When Hg4ZnS2Se3 (Imm2) is calculated with Stillinger-Weber (force field), the incompressibility is 61 GPa. We ran LDA on Ag3Cu3Sn2 intermetallic (Pm, #6) (+1.5% uniaxial strain along [010], other dimensions held) and found that its average nearest-neighbor distance is 2.718 angstrom, its shortest center-to-vertex distance in the Sn coordination polyhedron is 2.707 angstrom and its largest Sn–ligand distance in the first coordination shell is 3.001 angstrom. When YHg intermetallic (R-3m, #166) is calculated with PBEsol, the near-Fermi-level density of states (DOS, window half-width ≈ 0.2 eV) is 0.867 states/eV per atom, the average v_F is 4.993 10⁵ m/s, the modulus of rigidity (Hill average) is 23.58 GPa, the E_VRH is 62.74 GPa, the relative energy E_rel vs. the CsCl-type polymorph is 169.2 meV per atom and the Poisson's ratio (Hill) is 0.330. When ordered Hf0.5Ti0.5Si (P21/m, #11) is calculated with PBEsol, the near-Fermi-level density of states (DOS, window half-width ≈ 0.2 eV) is 0.273 states/eV per atom. When Zr3Nb3C4 (zirconium niobium carbide) (P3m1, #156) is calculated with PET-OMat-S (machine-learned potential) (remark: without LO-TO splitting), the highest phonon wavenumber at q = 0 (without LO–TO splitting) is 601 cm^-1. We ran PBE on ordered Ga0.6Al0.4N (I-4m2, #119) (+0.5% uniaxial strain along [001]) and found that its harmonic mean of the directional hole effective masses is 0.502 m_e, its E_strain is 0.136 meV per atom and its axial stress under uniaxial loading (tensile positive) is 0.834 GPa. We ran PET-MAD-S 1.6 (machine-learned potential) on ScVMo2 (P2/m) (+1.5% biaxial strain in the (010) plane) and found that its mean atomic volume is 16.4 Å³/atom. When hexagonal CdTe is calculated with AM05, the single-crystal elastic constant C33 is 60.62 GPa, the single-crystal elastic constant C44 is 10.27 GPa, the Poisson's ratio (Hill) is 0.344, the polycrystalline P-wave velocity is 3.054 km/s, the shear sound speed (polycrystalline) is 1.488 km/s and the Debye temperature (elastic) is 151.9 K. Experiment gives CdTe (F-43m) a Debye temperature of 158 K (from elastic constants, from measured elastic constants). Experiment gives CdTe (zincblende, F-43m) a Poisson's ratio of 0.41, a longitudinal speed of sound of 3.4 km/s (300 K) and a transverse speed of sound of 1.7 km/s (300 K). We ran PBE on Ga8As5Sb3 (Cm) and found that its mean atomic volume is 26.2 Å³/atom. We ran MACE-MPA-0 (machine-learned potential) on ordered Si0.5Ge0.5 (Ama2, #40) (+2% uniaxial strain along [010], other dimensions held) and found that its E_strain is 3.231 meV per atom and its axial stress under uniaxial loading (tensile positive) is 2.364 GPa. We ran PBE on Lu4AlNbO10 (Cc) (-3.6% biaxial strain in the (100) plane) (remark: doubtful) and found that its conduction-band effective mass is 4.32 m_e. When Co3LaB (cobalt lanthanum boride) (Pm-3m, #221) is calculated with LDA (remark: without LO-TO splitting), the highest phonon wavenumber at q = 0 (without LO–TO splitting) is 608 cm^-1. When ordered W0.75Mo0.25Ge0.25Si1.75 (I4mm, #107) is calculated with PBEsol, the near-Fermi-level density of states (DOS, window half-width ≈ 0.4 eV) is 0.149 states/eV per atom. We ran PET-OMAD-S (machine-learned potential) on NbW2CN2 (P-6m2) (-2.4% biaxial strain in the (0001) plane, other dimensions held) and found that its E_strain is 31.10 meV per atom and its average in-plane stress (tensile positive) is -21.21 GPa. We ran MACE-MPA-0+D3(BJ) (machine-learned potential) on Hf2TiSnS8 (Cm) (+1.5% biaxial strain in the (100) plane) and found that its E_strain is 4.853 meV per atom and its average in-plane stress (tensile positive) is 2.405 GPa. When Cu2Al3 intermetallic (P-3m1, #164) (+0.8% biaxial strain in the (0001) plane) is calculated with EAM (force field) (remark: without LO-TO splitting), the highest phonon wavenumber at q = 0 (without LO–TO splitting) is 293 cm^-1. When cubic ZrO2 is calculated with WC, the conduction-band effective mass is 0.76 m_e. When Ir5B4 (iridium boride) (P63/mmc, #194) (+1% biaxial strain in the (0001) plane) is calculated with PBEsol, the calculated band gap is 0.00 eV. We ran r2SCAN on ordered MoS0.25Se0.25Te1.5 (Pm, #6) (+0.75% uniaxial strain along [010]) and found that its conduction-band effective mass is 0.59 m_e. We ran SevenNet-0 (machine-learned potential) on EuZn2PAs (P3m1, #156) (+3.6% shear strain between [11-20] and [1-100]) and found that its E_strain is 2.276 meV per atom and its shearing stress (τ) is 0.962 GPa. When Mg2PbGeO4 (Cm) is calculated with r2SCAN (remark: doubtful: it includes the strain energy of another functional's geometry), the formation energy from the elements is -1.96 eV per atom. When RbSnBr3 (Pm-3m) (+0.5% biaxial strain in the (111) plane) is calculated with GW (G0W0@PBE), the calculated direct band gap is 1.238 eV. When MnFe3Pt2Ni2 (Pmmm) is calculated with PET-OMat-S (machine-learned potential) (remark: without LO-TO splitting), the highest phonon wavenumber at q = 0 (without LO–TO splitting) is 259 cm^-1. When Pd2RuIrGe2 (palladium ruthenium iridium germanide) (P-6m2, #187) is calculated with SevenNet-l3i5 (machine-learned potential) (remark: without LO-TO splitting), the highest phonon wavenumber at q = 0 (without LO–TO splitting) is 243 cm^-1.